Bi1 P1 Sc2 (R3m) was studied in GGA-PBEsol, where its cell volume per atom equals 21.7 Å³/atom. A neutral Ni vacancy in UNiO4 (Imma) (24-atom cell) was studied in r2SCAN meta-GGA (remark: doubtful: the moment doesn't fit the electron count, so bands are partly filled on this k-mesh), where its M_tot per cell equals 4.137 Bohr magnetons and its maximum site-projected spin moment equals 1.616 Bohr magnetons. SrPtZn (P4/nmm) was studied in PET-MAD-S 1.6 (machine-learned potential), where its bulk elastic modulus equals 56 GPa. Au1 Rh2 Y4 (R-3m) was studied in optB88-vdW, where its N(E) within ~0.2 eV of EF equals 0.698 states/eV per atom. A neutral sulfur vacancy defect (site 4 of 7) in ordered TiMoS3.5Te0.5 (P3m1) (36-atom cell) was studied in r²SCAN+D3(BJ) (remark: doubtful), where its M_tot per cell equals 2.398 Bohr magnetons. A neutral antimony vacancy defect (site 1 of 2) in ordered InAs0.2Sb0.8 (Cm) (30-atom cell) was studied in r2SCAN meta-GGA, where its mean radial shift ⟨Δr⟩ of the defect's first neighbours (negative if inward) equals -0.268 Å and its maximum atomic displacement in the host lattice equals 0.913 Å. The (0 1 0) surface plane of O2 Sn1 Zn1 (Pm) (5.1 Å film) was studied in GGA-PBEsol, where its CBM depth below vacuum equals 3.66 eV. A neutral selenium vacancy defect (site 1 of 2) in Hf3 Se2 Te4 (P3m1) (36-atom cell, from the pure elements) was studied in rev-vdW-DF2, where its E_f equals 4.10 eV. Bismuth incorporated on the copper sublattice in stannite-type Cu2HgSiTe4 (1 in 8) was studied in DFT-LDA, where its computed electronic gap between occupied and empty levels equals 0.000 eV. Within PBEsol+D3(BJ), the (1 0 0) surface plane of Cd1 O1 (I4/m) (9.0 Å film) is found to have a CBM depth below vacuum of 4.67 eV. Hafnium incorporated on the scandium sublattice in Cu3Au-type ScIr3 (1 in 8) was studied in SevenNet-0 (machine-learned potential), where its energy of substitution equals -0.81 eV. Within optPBE-vdW, ordered Ta1.5Nb1.5W2Mo2 (Cmmm) (remark: doubtful: it includes the strain energy of another functional's geometry) is found to have a ΔH_mix relative to Ta3W2Mo2 (Fmmm) and Nb3W2Mo2 (Fmmm) of -1.440 meV per atom. A neutral Se vacancy (site 5 of 5) in Zn7S2Se5 (Cm) (42-atom cell, from the pure elements) was studied in GGA-PBEsol, where its E_f equals 3.41 eV. Within AM05, Y substituting for Ti in rutile TiO2 (P42/mnm) (1 in 8) is found to have a computed largest Eg near the Fermi energy of 2.054 eV and a computed electronic gap between occupied and empty levels of 0.000 eV. Experiment gives undoped TiO2 (rutile, P42/mnm) a band gap of 3.03 eV. Within GGA-PBEsol, ordered Hf5.5Zr0.5FeNi (Amm2) is found to have a calculated density of 13.05 g/cm3, a mean nearest-neighbour distance of 2.791 Å, a lattice parameter a of 6.305 Å, a b of 6.306 Å, a lattice parameter c of 14.61 Å and an avg. distance from Hf to its 4 NNs of 2.806 Å. Within r2SCAN meta-GGA, selenium incorporated on the nitrogen sublattice in Mo1 N1 Ta1 (P4/nmm) (6.25% Se) is found to have a N(E) within ~0.4 eV of EF of 0.283 states/eV per atom. Within GGA-PBEsol, In3Ga2AlP6 (Pm) is found to have a lattice parameter a of 5.665 Å, a b of 3.995 Å and a lattice parameter c of 12.01 Å. Ge substituting for Si (site 1 of 3) in Sr2Pt3GaSi4 (C222) (1 in 12) was studied in LAK, where its N(E) within ~0.4 eV of EF equals 0.343 states/eV per atom. The (11-20) surface plane of ordered In0.5Ga0.5S0.25Te0.75 (R3m) (4.1 Å film) was studied in HSE06 hybrid DFT, where its CBM depth below vacuum equals 4.38 eV. Within AM05, Nb substituting for Si in beta-Si3N4 (P63/m) (16.7% Nb) is found to have a computed largest Eg near the Fermi energy of 1.444 eV and a computed electronic gap between occupied and empty levels of 0.000 eV. In experiments on undoped Si3N4 (amorphous), the band gap is 5.0 eV (approximate value). The (1 1 0) surface plane of Ba2 Sr2 Zn1 (I4/mmm) (8.7 Å film) was studied in HSE06 hybrid DFT, where its computed energy band gap equals 0.00 eV. A neutral hafnium vacancy defect (site 2 of 3) in C7 Hf6 Nb1 (R-3m) (42-atom cell, from the pure elements) was studied in GGA-PBEsol, where its E_f equals 9.58 eV. Within r2SCAN meta-GGA, Ag4 Al2 Ga1 (Pm) is found to have a cell volume per atom of 16.7 Å³/atom. Within r2SCAN meta-GGA, the (11-20) surface of Cs2FeF6 (P-3m1) (12.2 Å film) is found to have a CBM depth below vacuum of 5.85 eV.